DFT results

GeSb2Se4, nanosheet, +1.6% in-plane biaxial strain by rev-vdW-DF2 (remark: doubtful) → work function 5.19 eV
TiTaO4 (space group P-4m2, no. 115) by r2SCAN → volume 10.3 A^3/atom
Mg2Cd2SSeTe2 (space group Pmm2) by PET-OMat-S (machine-learned potential) → volume 30.6 A^3/atom
CuAu-ordered GaAlN2 (space group P-4m2, no. 115), uniaxially strained by +3% along [001] by GW (G0W0 from PBE) → computed band gap 3.94 eV
AlBNP (space group R3m) by HSE06@PBE → computed lowest direct band-gap energy E_dir 2.583 eV
InAlO3 (space group R3m, no. 160), ε_biax = -2% in the (11-20) plane by AM05 → computed lowest direct band-gap energy E_dir 2.378 eV
Ti2TaNbO8 (space group Pm), +2.4% biaxial strain in the (100) plane, other dimensions held by PET-OMat-S (machine-learned potential) → strain-induced change in total energy 17.15 meV per atom, direction-averaged in-plane stress σ_ip (positive for tension) 9.356 GPa
Zr2Co2PSb (space group R3m) by PBE → density 7.290 g/cm3, avg. NN distance r_NN 2.464 Å, length of lattice vector a 4.170 Å, c lattice constant 20.56 Å, ⟨d_NN⟩ (P site, 4-fold coordination) 2.518 Å
cuprite Cu2O, uniaxially strained by -1.5% along [111] by PBE+D3 → strain-induced change in total energy 0.125 meV per atom, uniaxial stress (tension positive) -0.139 GPa
Al2PAs (space group Cm, no. 8), ε_biax = -1.6% in the (001) plane by PBE → volume 21.7 A^3/atom
RuCo4Si10 (space group I4/mmm, no. 139) by PBE → volume 13.3 A^3/atom
WSeS (space group P-6m2), -1.2% biaxial strain in the (0001) plane by GFN1-xTB (tight binding) → conduction-band effective mass 0.74 m_e
FeCoNi2 (space group R-3m, no. 166), ε_biax = -0.5% in the (0001) plane by PBEsol → computed band gap 0.00 eV
YInN2 (space group Cm, no. 8), ε_biax = +3.6% in the (010) plane by PBEsol → length of lattice vector a 17.85 Å, b 3.331 Å, c lattice constant 6.057 Å, density 6.805 g/cm3, avg. NN distance r_NN 2.371 Å, shortest bond length from Y to its first coordination sphere 2.380 Å
YNi2Si2 (space group I4/mmm) by PBE → volume 15.0 A^3/atom; vs expt.: volume = 14.97 Å³/atom (diffraction)
PtCu2Al2 (space group R3m, no. 160) by SevenNet-l3i5 (machine-learned potential) → wavenumber of the lowest-lying optical phonon at the Brillouin zone centre (negative if imaginary) 74.47 cm⁻¹
AgCuNiIn (space group F-43m, no. 216) by PBEsol → D(E) averaged from about 0.2 eV below to about 0.2 eV above E_F 0.439 states/eV per atom, average electron speed at the Fermi level 8.107 10⁵ m/s, elastic stiffness c11 142.6 GPa, elastic stiffness c12 142.3 GPa, elastic stiffness c44 72.33 GPa
WVN2 (space group P6_3/mmc, no. 194), +3.6% axial strain along [11-20] at fixed cross-section by MACE-MPA-0 (machine-learned potential) → strain-induced change in total energy 20.56 meV per atom, uniaxial stress (tension positive) 18.11 GPa
WS2, nanosheet, -1% in-plane biaxial strain by GFN1-xTB (tight binding) → conduction-band effective mass 0.42 m_e
LiBaScTeO6 (space group F-43m, no. 216) by LDA+U → volume 11.5 A^3/atom
delta-HfN by PW91 → volume 11.8 A^3/atom; vs expt.: volume = 11.53 Å³/atom (diffraction)
MnRh3B2C2 (space group P-6m2, no. 187) by r2SCAN → D(E) averaged from about 0.2 eV below to about 0.2 eV above E_F 0.267 states/eV per atom
YInAlN3 (space group P3m1, no. 156) by PBE → density 6.246 g/cm3, avg. NN distance r_NN 2.256 Å, length of lattice vector a 3.263 Å, c lattice constant 7.863 Å, ⟨d_NN⟩ (Y site, 6-fold coordination) 2.360 Å
Pb2CaI6 (space group P3m1, no. 156), ε_biax = +0.75% in the (0001) plane by PBE+D3(BJ) → volume 41.3 A^3/atom